Simulation summary

At the DFT-PBE level, SmFe2Sb2 in I4/mmm shows an average DOS within approximately ±0.2 eV of the Fermi level of 2.015 states/eV per atom, a spin polarization near the Fermi level of 48.58 % and a highest spin magnetic moment among all atomic sites of 5.529 Bohr magnetons.
According to r²SCAN+rVV10, hexagonal Sb2Te in P-3m1 (-0.5% biaxial strain in the (0001) plane) (remark: doubtful) has an average DOS within approximately ±0.2 eV of the Fermi level of 0.096 states/eV per atom.
At the DFT-PBE level, CaPtZnGa in R3m, #160 (in the SrPtZnGa lattice) shows an average DOS within approximately ±0.2 eV of the Fermi level of 0.505 states/eV per atom and a mean Fermi velocity ⟨vF⟩ of 5.688 10⁵ m/s.
According to DFT-PBEsol, Mg3Na2P2S in P4/mmm, #123 (biaxial ε∥ = -1.6%, (001) plane) has an average DOS within approximately ±0.2 eV of the Fermi level of 0.188 states/eV per atom, a strain energy per atom of 4.166 meV per atom and an average in-plane stress (σxx + σyy)/2 (tensile > 0) of -2.141 GPa.
According to DFT-PBEsol, Ni6GeSi in P4/mmm, #123 (remark: doubtful) has an average DOS within approximately ±0.2 eV of the Fermi level of 0.462 states/eV per atom.
At the DFT-PBEsol level, ZrAgTeSe in R3m, #160 (under 6 GPa pressure) shows an average DOS within approximately ±0.2 eV of the Fermi level of 0.571 states/eV per atom and a mean Fermi velocity ⟨vF⟩ of 4.383 10⁵ m/s.
At the TPSS level, KIn2CP in P4mm, #99 (remark: doubtful) shows an average DOS within approximately ±0.2 eV of the Fermi level of 0.110 states/eV per atom.
According to DFT (LDA), MoCo2 in Fd-3m (+0.75% uniaxial strain along [001]) has an average DOS within approximately ±0.2 eV of the Fermi level of 1.812 states/eV per atom and a highest spin magnetic moment among all atomic sites of 0.000 Bohr magnetons.
At the rSCAN level, LiAg3 in P63/mmc (remark: doubtful) shows an average DOS within approximately ±0.2 eV of the Fermi level of 0.292 states/eV per atom.
At the LAK level, PbSnNb2O6 in P4/mmm, #123 (biaxial ε∥ = +0.8%, (100) plane) shows an average DOS within approximately ±0.2 eV of the Fermi level of 0.417 states/eV per atom.
At the DFT-PBE level, Fe2PtCo in Pmmm, #47 shows an average DOS within approximately ±0.2 eV of the Fermi level of 1.067 states/eV per atom, a spin polarization near the Fermi level of -69.72 % and a highest spin magnetic moment among all atomic sites of 2.817 Bohr magnetons.
According to DFT (LDA), SnPbSi2Ge4 in Fmm2 (-1.5% biaxial strain in the (001) plane) has an average DOS within approximately ±0.2 eV of the Fermi level of 0.025 states/eV per atom, a strain energy per atom of 4.189 meV per atom and an average in-plane stress (σxx + σyy)/2 (tensile > 0) of -1.875 GPa.
At the DFT-r2SCAN level, FeMn2CSn in P4/mmm, #123 (under 8 GPa pressure) shows an average DOS within approximately ±0.2 eV of the Fermi level of 0.725 states/eV per atom, a spin polarization near the Fermi level of -55.74 % and a highest spin magnetic moment among all atomic sites of 3.093 Bohr magnetons.
According to DFT-PBE, Pt2Ni2GeSi3 in Pm, #6 (+1% [100] uniaxial strain) has an average DOS within approximately ±0.2 eV of the Fermi level of 0.273 states/eV per atom, a strain energy per atom of 0.805 meV per atom and a σ_uniaxial (tensile > 0) of 1.761 GPa.
At the DFT-PBE level, MnCo2Ni in Pmma, #51 shows an average DOS within approximately ±0.2 eV of the Fermi level of 1.613 states/eV per atom, a spin polarization near the Fermi level of 6.60 % and a highest spin magnetic moment among all atomic sites of 2.500 Bohr magnetons.
According to DFT (LDA), SnGe in I-4m2, #119 (biaxial ε∥ = -1%, (110) plane) has an average DOS within approximately ±0.2 eV of the Fermi level of 0.408 states/eV per atom, a mean Fermi velocity ⟨vF⟩ of 13.14 10⁵ m/s, a strain energy per atom of 2.045 meV per atom and an average in-plane stress (σxx + σyy)/2 (tensile > 0) of -1.531 GPa.
At the LAK level, NbAg in P4/mmm shows an average DOS within approximately ±0.2 eV of the Fermi level of 0.908 states/eV per atom and a mean Fermi velocity ⟨vF⟩ of 5.497 10⁵ m/s.
According to DFT-PBE, tungsten mononitride in P63/mmc, #194 has an average DOS within approximately ±0.2 eV of the Fermi level of 0.411 states/eV per atom and a mean Fermi velocity ⟨vF⟩ of 7.864 10⁵ m/s.
According to DFT-PBE, Co3In2 in R-3m, #166 has an average DOS within approximately ±0.2 eV of the Fermi level of 1.158 states/eV per atom, a spin polarization near the Fermi level of -61.63 % and a highest spin magnetic moment among all atomic sites of 1.318 Bohr magnetons.
At the DFT-r2SCAN level, TaNb2N3 in P-6m2, #187 shows an average DOS within approximately ±0.2 eV of the Fermi level of 0.064 states/eV per atom.
According to PBE+SOC, Pb2ZrNbO6 in P4/mmm, #123 (under 5 GPa pressure) has an average DOS within approximately ±0.2 eV of the Fermi level of 0.379 states/eV per atom.
According to DFT-PBE, HfTaNb2N4 in Pmm2, #25 (ε_biax = -1.5% in the (001) plane, all other strains zero) has an average DOS within approximately ±0.2 eV of the Fermi level of 0.317 states/eV per atom.
At the DFT-PBE level, InGaNAs in R3m (-2% uniaxial strain along [0001]) shows an average DOS within approximately ±0.2 eV of the Fermi level of 0.091 states/eV per atom, a strain energy per atom of 3.548 meV per atom and a σ_uniaxial (tensile > 0) of -2.963 GPa.
According to PBE+D3(BJ), CuSn3O4 in P4mm (remark: not the ground state) has an average DOS within approximately ±0.2 eV of the Fermi level of 0.220 states/eV per atom, a spin polarization near the Fermi level of -0.08 % and a highest spin magnetic moment among all atomic sites of 0.449 Bohr magnetons.
In experiments on FePt (P4/mmm), the ordered moment is 2.8 μB (for Fe, by neutron diffraction, on a bulk sample). According to DFT (LDA), L10 iron platinum in P4/mmm, #123 has an average DOS within approximately ±0.2 eV of the Fermi level of 0.772 states/eV per atom, a mean Fermi velocity ⟨vF⟩ of 4.356 10⁵ m/s, a spin polarization near the Fermi level of -12.77 % and a highest spin magnetic moment among all atomic sites of 2.659 Bohr magnetons.
At the TPSS level, Co2RuSi in Fm-3m, #225 shows an average DOS within approximately ±0.2 eV of the Fermi level of 0.834 states/eV per atom, a mean Fermi velocity ⟨vF⟩ of 3.484 10⁵ m/s, a spin polarization near the Fermi level of -40.62 % and a highest spin magnetic moment among all atomic sites of 1.481 Bohr magnetons.
According to DFT-r2SCAN, InGaO2 in R3m, #160 has an average DOS within approximately ±0.2 eV of the Fermi level of 0.106 states/eV per atom.
According to DFT-PBE, TiWTe4 in P-6m2, #187 (in the NbWTe4 lattice) has an average DOS within approximately ±0.2 eV of the Fermi level of 0.328 states/eV per atom.
According to vdW-DF-cx, Au2PbP2 in Cmcm, #63 (biaxial ε∥ = -0.75%, (001) plane) has an average DOS within approximately ±0.2 eV of the Fermi level of 0.338 states/eV per atom, a strain energy per atom of 1.320 meV per atom and an average in-plane stress (σxx + σyy)/2 (tensile > 0) of -1.375 GPa.
At the DFT-PBEsol level, PtCoGeSi in Pmc21, #26 shows an average DOS within approximately ±0.2 eV of the Fermi level of 0.230 states/eV per atom.
According to LAK, Ag3Cu4Al3 in P3m1 (+4.5% biaxial strain in the (0001) plane) has an average DOS within approximately ±0.2 eV of the Fermi level of 0.249 states/eV per atom.
According to vdW-DF-cx, a 2D sheet of Cu2Sb2Se5 (biaxial in-plane strain ε = -1%) has an average DOS within approximately ±0.2 eV of the Fermi level of 0.621 states/eV per atom.